Benchmark for δ-Ni5Ga3

Volume. Calculations give 11.93 Å³/atom with MACE-MPA-0 (machine-learned potential), 11.54 Å³/atom with TPSS, 11.88 Å³/atom with PET-OMat-S (machine-learned potential), 11.57 Å³/atom with WC, 11.13 Å³/atom with DFT (LDA), 11.56 Å³/atom with DFT-HSE06, 11.98 Å³/atom with DFT-PBE, 11.5 Å³/atom with DFT-r2SCAN, 11.44 Å³/atom with PET-OMAD-S (machine-learned potential), 11.92 Å³/atom with SevenNet-0 (machine-learned potential), 11.43 Å³/atom with DFT-PBEsol and 11.46 Å³/atom with HSE12s. Experiment gives 11.92 Å³/atom (diffraction).